Calculated properties

LAK run on SbAl2NAs2 (Imm2) (remark: doubtful: it includes the strain energy of another functional's geometry) finished: ΔEf = -0.09 eV/atom
DFT-PBEsol run on In2TaPO8 (Cmmm), pressurized to 6 GPa finished: electron effective mass = 0.74 m₀
DFT (r2SCAN) run on Pt2NiSn (P4/mmm) (remark: without LO-TO splitting) finished: top zone-centre optical mode = 195 cm⁻¹
r²SCAN+rVV10 run on Hf2TiNi4Ge4 (Immm), +0.8% uniaxial deformation along [010] finished: average volume per atom = 14.3 Å³/atom
DFT-PBEsol run on Pb6STe5 (C2/m), +2% (010) biaxial strain, out-of-plane dimension fixed finished: elastic strain energy = 7.919 meV per atom, average in-plane stress (tensile positive) = 1.990 GPa
DFT (r2SCAN) run on In3AlP2Sb2 (Amm2) finished: maximum first-shell P–neighbour separation r_max = 2.609 Å
DFT (r2SCAN) run on NaHg2InS4 (Cm) finished: energy at which optical absorption first reaches 10 per micrometre = 2.232 eV, reflectivity at 589 nm = 21.39 %, refractive index at 589 nm = 2.648, Im(ñ) at 589 nm = 0.409, refractive index at 193 nm = 2.263, Im(ñ) at 193 nm = 1.223
DFT (r2SCAN) run on D019 Fe3Ga (P63/mmc) finished: spin polarization near EF = -31.95 %, max. atomic spin moment ms = 2.509 μB [experiment: Fe3Ga (Fm-3m): ordered moment 2.5 μB (for Fe)]
hybrid DFT (HSE06) run on CuGaSnSe4 (I-4), ε_biax = +1% in the (001) plane finished: computed minimum direct band gap = 1.599 eV, elastic strain energy = 0.565 meV per atom, average in-plane stress (tensile positive) = 0.442 GPa
MS2 run on VPt (P4/nmm) (remark: doubtful: it includes the strain energy of another functional's geometry) finished: ΔEf = -0.44 eV/atom
hybrid DFT (HSE06) run on Ni3Te4 (R-3m), at 15 GPa finished: average volume per atom = 17.5 Å³/atom
DFT-PBEsol run on RuMo5Cu2 (P-6m2) finished: D(E) averaged from about 0.2 eV below to about 0.2 eV above EF = 1.104 states/eV per atom
DFT (r2SCAN) run on vacancy-ordered double perovskite Rb2PtCl6, ε_biax = +0.5% in the (001) plane (remark: doubtful) finished: electron effective mass = 0.76 m₀
PET-MAD-S 1.6 (machine-learned potential) run on In3BiTe4 (I4/mmm) finished: bulk modulus B0 = 38 GPa
OFR2 run on TiCoPtAl (F-43m), +2.4% uniaxial deformation along [001] finished: net spin moment = 0.49 μB per atom
DFT (r2SCAN) run on Hf3Zr2N4 (C2/m), pressurized to 7.5 GPa finished: computed band gap = 0.00 eV